First-principles data

At the DFT (PBEsol) level, LuBiAl2O6 in P4/mmm (on the lattice of LaBiAl2O6) (remark: doubtful) shows a harmonic average of the effective mass of holes over crystal directions of 1.111 m_e.

According to DFT (PBE), Mg3SSeTe in Imm2 has a Hill shear modulus of 15.87 GPa, a Hill-averaged Young's modulus of 42.47 GPa, a Poisson's ratio (Voigt–Reuss–Hill average) of 0.338, an isotropic aggregate V_P of 4.617 km/s and a polycrystalline transverse sound velocity of 2.285 km/s.

At the DFT (PBE) level, Pd3GaBiS2 in R-3m shows a V/N of 19.4 Å³/atom.

At the DFT (PBE) level, GdScO3 in Pnma ((001)-plane biaxial strain: -1.5%) shows a net magnetization of 1.40 Bohr magnetons per atom.

According to AM05, SiZrCrN3 in P3m1 has an electronic DOS in a window of about ±0.4 eV centered on the Fermi energy of 0.274 states/eV per atom and a largest atomic spin magnetic moment of 2.398 Bohr magnetons.

According to SevenNet-0 (machine-learned potential), In3Ga2AlN6 in Cm (-0.5% uniaxial strain along [001]) has an energy difference ΔE with respect to the unstrained lattice of 0.177 meV/atom and a stress along the uniaxial loading direction (positive for tension) of -0.834 GPa.

According to DFT (PBEsol), Fe3TeO6 in R3 has a net magnetization of 0.41 Bohr magnetons per atom.

At the DFT (PBEsol) level, baddeleyite-type TiO2 in P2_1/c ((001)-plane biaxial strain: +0.8%) shows a calculated energy gap of 2.18 eV. Experiment gives unstrained TiO2 (anatase, I41/amd) a band gap of 3.29 eV.

According to DFT (PBE), HfSi3O8 in C2 has a calculated smallest valence-to-conduction band gap at the same k-point of 5.101 eV.

According to SevenNet-l3i5 (machine-learned potential), MgFe2O4 in Cmcm has a V/N of 10.1 Å³/atom. In experiments on MgFe2O4 (P4122), the volume is 9.98 Å³/atom (diffraction).

According to GW (G₀W₀@PBE), Ge3SiO8 in R-3 (+2.4% biaxial strain in the (0001) plane) has a calculated smallest valence-to-conduction band gap at the same k-point of 2.669 eV.

According to r2SCAN meta-GGA, ordered Ge0.5Sn0.5O2 in P312 has a formation energy of -1.58 eV per atom.

According to DFT (PBE), ordered W0.5Mo0.5Te2 in Pmmn (+1.5% uniaxial deformation along [001], cell otherwise fixed) (remark: doubtful) has a CBM effective mass of 0.62 m_e.

At the DFT-LDA level, Sn5C3 in P-43m shows a lowest optical-branch frequency at the BZ center (negative for an imaginary mode) of 85.94 cm⁻¹.

At the r2SCAN meta-GGA level, Zn3Se2Te in P-3m1 shows a ρ of 6.554 g/cm3, an average nearest-neighbor distance of 2.696 Å, an a of 3.834 Å, a unit-cell parameter c of 9.588 Å and a mean bond length between the Zn site and its 6 nearest neighbours of 2.732 Å.

At the WC level, VNiSi in F-43m (+3.38% shear strain between [001] and [110]) shows a net magnetization of 0.29 Bohr magnetons per atom.

According to DFT (PBE), In3PSb2 in I4/mmm has a V/N of 26.6 Å³/atom.

At the r2SCAN meta-GGA level, ordered Sn0.5GeSi1.5N4 in C2 ((001)-plane biaxial strain: -2.4%) shows an energy difference ΔE with respect to the unstrained lattice of 19.44 meV/atom and an average in-plane stress (σ_xx + σ_yy)/2 (tensile > 0) of -11.71 GPa.

According to DFT (PBE), ordered In0.375Ga0.375Al0.25As in P3m1 ((0001)-plane biaxial strain: +1.2%) has an energy difference ΔE with respect to the unstrained lattice of 2.927 meV/atom and an average in-plane stress (σ_xx + σ_yy)/2 (tensile > 0) of 1.518 GPa.

According to WC, Sr2PdO3 in Immm (+2% uniaxial deformation along [001]) (remark: without LO-TO splitting) has a maximum zone-center phonon frequency (no LO-TO splitting) of 673 cm⁻¹.

According to PET-OMAD-S (machine-learned potential), Ge5As3 in Pm-3m has a bulk modulus B_0 of 78 GPa.

At the DFT-LDA level, Pt in Fm-3m shows an electronic DOS in a window of about ±0.2 eV centered on the Fermi energy of 1.761 states/eV per atom, a mean Fermi speed of 4.400 10⁵ m/s, a Hill shear modulus of 70.13 GPa, a Hill-averaged Young's modulus of 195.6 GPa, an elastic stiffness coefficient c11 of 364.3 GPa and an elastic stiffness coefficient c12 of 281.9 GPa. In the lab, it shows a shear modulus of 61 GPa (fcc), a Young's modulus of 172 GPa (fcc), a C11 of 346.7 GPa (fcc, 298 K) and a C12 of 251 GPa (fcc).

According to MACE-MPA-0 (machine-learned potential), Cu2ZnSiSe4 in I-42m has a V/N of 21.9 Å³/atom.

At the HSE06@PBE level, ordered Sn0.5Ge0.5Se0.75Te0.25 in Pm shows a calculated energy gap of 0.99 eV.

According to PBE+D3(BJ), hexagonal GaS has a bulk modulus B_0 of 35 GPa. As measured, it has a bulk modulus of 37 GPa.

According to rev-vdW-DF2, ordered ReS0.25Te1.75 in P3m1 has a V/N of 24.6 Å³/atom.

According to r²SCANh, Ta2O5 in Pmmn has a calculated smallest valence-to-conduction band gap at the same k-point of 4.173 eV. Experiment gives Ta2O5 (Amm2) a band gap of 4.0 eV (powder, diffuse reflectance).

According to DFT (PBE), GeC7 in P-43m (+1% biaxial strain in the (001) plane, other dimensions held) has a harmonic average of the effective mass of holes over crystal directions of 0.347 m_e, an energy difference ΔE with respect to the unstrained lattice of 2.472 meV/atom and an average in-plane stress (σ_xx + σ_yy)/2 (tensile > 0) of 7.816 GPa.

At the DFT (PBEsol) level, ordered In0.8Ga0.2P0.4As0.6 in Imm2 ((100)-plane biaxial strain: +2%) shows a calculated energy gap of 0.00 eV.

According to PET-OMat-S (machine-learned potential), BaBi2Pb in P4/mmm has an elastic stiffness coefficient c44 of 19.05 GPa, a Poisson's ratio (Voigt–Reuss–Hill average) of 0.368, an isotropic aggregate V_P of 2.351 km/s, a polycrystalline transverse sound velocity of 1.074 km/s and a Θ_D (elastic) of 110.6 K.

According to PET-OMat-S (machine-learned potential), Al2WHfN4 in P3m1 has a lowest optical-branch frequency at the BZ center (negative for an imaginary mode) of -132.6 cm⁻¹.

According to DFT (PBEsol), CrNbN2 in R-3m (under an applied pressure of 5 GPa) has an electronic DOS in a window of about ±0.2 eV centered on the Fermi energy of 0.497 states/eV per atom, a mean Fermi speed of 5.028 10⁵ m/s, a spin polarisation in the vicinity of the Fermi level of 0.52 % and a largest atomic spin magnetic moment of 1.722 Bohr magnetons.